| compound | space group | system | expt. | theory | remark | volume [A^3/atom] |
|---|---|---|---|---|---|---|
| A15 Nb3Si | Pm-3n | +1% strain applied along the [110] axis | unstrained Nb3Si (Pm-3m): volume = 18.79 Å³/atom (diffraction) | MS-PBEl | - | 16.5 |
| CaPdF5 | C2/c | - | - | vdW-DF2 | - | 16.4 |
| AlP | P42/mnm | -3% biaxial strain in the (100) plane | - | DFT-LDA | - | 20.3 |
| gamma′-Co4N | - | -2% strain applied along the [111] axis | - | PET-OMat-S (machine-learned potential) | - | 10.2 |
| PdNiAuIn | Pmmm | -3% (001) biaxial strain | - | OFR2 | - | 14.9 |
| Cs2Pt3Se4 | Fmmm | - | - | MACE-MPA-0 (machine-learned potential) | - | 31.3 |
| SeOF2 | P1 | - | SeOF2 (Pca21): volume = 16.44 Å³/atom (diffraction) | optPBE-vdW | - | 17.4 |
| MgAgAl4 | C2/m | +2.4% (001) biaxial strain | - | EAM (force field) | - | 17.9 |
| AgYZn4 | P6/mmm | - | - | HSE06 hybrid DFT | - | 18.1 |
| kesterite Cu2ZnGeS4 | - | +3% (100) biaxial strain | - | PET-OMAD-S+D3(BJ) (machine-learned potential) | - | 17.9 |
| Cd2C | Fm-3m | - | - | DFT-LDA | - | 15.7 |
| HgZn2CdSSe3 | Cm | -1.5% biaxial strain in the (001) plane | - | BEEF-vdW | - | 26.0 |
| ordered Ga0.5Al0.5N | Pmmn | - | - | OFR2 | - | 8.9 |
| ordered ZrTe0.5Se0.5 | Imma | - | - | SevenNet-l3i5 (machine-learned potential) | - | 26.0 |
| BiO2 | C2/c | - | volume = 13.98 Å³/atom (diffraction) | r2SCAN+SOC | - | 14.3 |
| La2AgIn3 | P3m1 | - | - | DFT (PBEsol) | - | 26.6 |
| RbMgSb | P4/nmm | pressurized to 1 GPa | - | r2SCAN meta-GGA | - | 32.8 |
| CsK2Au3Bi2 | R-3m | - | - | DFT (PBEsol) | - | 31.6 |
| Sc3GeSe2 | Immm | -1.5% strain applied along the [100] axis | - | MACE-MPA-0 (machine-learned potential) | - | 20.5 |
| Ca4PbTeSe4 | I4/m | - | - | r2SCAN+rVV10 | - | 27.8 |
| BaCuGaGe2 | I-4m2 | - | - | optPBE-vdW | - | 22.1 |
| AgIBr6 | Fm-3m | - | - | r2SCAN meta-GGA | - | 40.0 |
| HfPb | Cmcm | - | - | HISS | - | 24.0 |
| ordered Cd0.2Zn0.8Te | P3m1 | -2% (0001) biaxial strain | - | bond-order (force field) | - | 27.9 |
| La2CuAl3 | Cm | - | - | MACE-MPA-0 (machine-learned potential) | - | 22.8 |
| SnCl2 | C2/m | +1.2% (100) biaxial strain | unstrained SnCl2 (Pnma): volume = 26.49 Å³/atom (diffraction) | rVV10 | - | 27.8 |
| ZrSiSb2 | Amm2 | - | - | r2SCAN meta-GGA | - | 22.3 |
| PdAu2InSb | P3m1 | - | - | DFT-LDA | - | 20.1 |
| YScAl2N4 | R3m | -0.8% (10-10) biaxial strain | - | DFT (PBEsol) | - | 10.4 |
| Hg4LaCd | P4/mmm | - | - | r2SCAN meta-GGA | doubtful | 25.1 |
| ordered Sc0.25Ga0.25Al0.5N | R3m | +2.25% (0001) biaxial strain | - | PET-OMAD-S+D3(BJ) (machine-learned potential) | - | 11.8 |
| Cr3N | P6322 | -1.5% biaxial strain in the (0001) plane | - | DFT (PBEsol) | - | 9.7 |